Computed values

Compound & Space group & Case & Method & Remark & Calculated bandgap [eV] & measured \\
\hline
monoclinic Cr$_{3}$Se$_{4}$ & - & -1% uniaxial strain parallel to [010] & DFT (PBE) & - & 0.00 & - \\
SnGeSi4 & P3m1 & - & DFT (r2SCAN) & - & 0.34 & - \\
orthorhombic calcium difluoride & Pmc2$_{1}$ & under +1.12% shear between [100] and [010] & HSE06@PBE & - & 8.62 & unstrained CaF2 (Fm-3m): band gap = 12.0 eV \\
hexagonal TcNBr & P$\bar{6}$m2 & - & DFT (PBE) & - & 0.00 & - \\
trigonal In$_{3}$GaSe$_{4}$ & P3m1 & -0.5% isotropic strain within the (11$\bar{2}$0) plane & HSE06@PBE & - & 0.94 & - \\
trigonal W$_{4}$SSe$_{7}$ & P3m1 & +0.8% isotropic strain within the (0001) plane & GFN1-xTB (tight binding) & - & 1.12 & - \\
ZrMoC & P31m & - & DFT (PBE) & - & 0.00 & - \\
tetragonal aluminium orthophosphate & I$\bar{4}$ & +1% isotropic strain within the (001) plane & HSE06@PBE & - & 7.61 & unstrained AlPO4 (phase not stated): optical gap = 8.1 eV \\
GeSiO4 & P63 & at 6 GPa & PBE0@PBE & - & 7.11 & - \\
tetragonal NdAlGe & I4$_{1}$md & -1.2% isotropic strain within the (001) plane & DFT-LDA & - & 0.00 & - \\
VFe2Al & Fm-3m & - & DFT (r2SCAN) & - & 0.19 & - \\
chalcopyrite magnesium silicon arsenide & - & - & rVV10 & - & 1.22 & band gap = 1.83 eV \\
trigonal Ga$_{5}$AlN$_{6}$ & P3m1 & -2.4% isotropic strain within the (0001) plane & vdW-DF-cx & - & 2.21 & - \\
orthorhombic HfTi$_{2}$V$_{2}$N$_{5}$ & Immm & under +3% shear between [100] and [001] & DFT (PBE) & - & 0.00 & - \\
monoclinic BaZr$_{2}$O$_{5}$ & C2/m & - & r²SCAN+rVV10 & - & 3.62 & - \\
monoclinic W$_{3}$MoGe$_{2}$Si$_{6}$ & C2/m & -3% isotropic strain within the (100) plane & DFT (PBEsol) & - & 0.00 & - \\
tetragonal Pb$_{2}$BiPO$_{6}$ & P4/mmm & fixed Pb$_{2}$BiVO$_{6}$ cell & DFT (PBE) & - & 0.00 & - \\
tetragonal W$_{2}$CoAl$_{5}$ & P4/mmm & +1.5% uniaxial strain parallel to [100] & LAK & - & 0.00 & - \\
fluorite TiO2 & Fm-3m & at 6 GPa & DFT (r2SCAN) & - & 1.53 & TiO2 (tetragonal) at ambient pressure: band gap = 3.1 eV \\
orthorhombic Mn$_{2}$SnS$_{4}$ & Cmmm & +2.4% biaxial strain in (001), no Poisson relaxation & WC & doubtful: so small a gap may close between the k-points & 0.05 & - \\
orthorhombic TaNb$_{3}$P$_{4}$ & Imm2 & - & revPBE & - & 0.00 & - \\
orthorhombic zirconium(IV) oxide & Pbcn & - & HSE06@PBE & - & 5.81 & ZrO2 (P21/c): band gap = 5.5 eV \\
trigonal TiSnS$_{4}$ & P3m1 & +2% biaxial strain in (0001), no Poisson relaxation & PBE+D3(BJ) & - & 0.41 & - \\
cubic AlB$_{3}$N$_{4}$ & P$\bar{4}$3m & +3% uniaxial strain parallel to [111] & GW (G₀W₀@PBEsol) & - & 4.98 & - \\
tetragonal Sr$_{2}$ZrPbO$_{6}$ & P4/mmm & - & DFT (r2SCAN) & - & 0.91 & - \\
trigonal MoGeC$_{2}$ & P3m1 & +1.5% uniaxial strain parallel to [0001] & DFT (r2SCAN) & - & 0.00 & - \\
trigonal HfZrVTe$_{6}$ & P3m1 & - & optB88-vdW & - & 0.00 & - \\
monoclinic Ti$_{2}$TaVGe$_{2}$Si$_{6}$ & C2 & -1% uniaxial strain parallel to [010] & DFT (PBEsol) & - & 0.00 & - \\
cubic ZnCdGa$_{4}$O$_{8}$ & F$\bar{4}$3m & -4.5% isotropic strain within the (001) plane & HSE06@PBE & - & 3.68 & - \\
GaAl4BN6 & P3m1 & - & hybrid DFT (HSE06) & - & 4.77 & - \\
hexagonal CsHgSb & P6$_{3}$/mmc & - & PBEsol0 & doubtful: the step to a band edge, which was taken from another method's bands, may not hold here & 0.68 & - \\
Ga3AlP4 & P3m1 & - & HSE06@PBE & - & 2.14 & - \\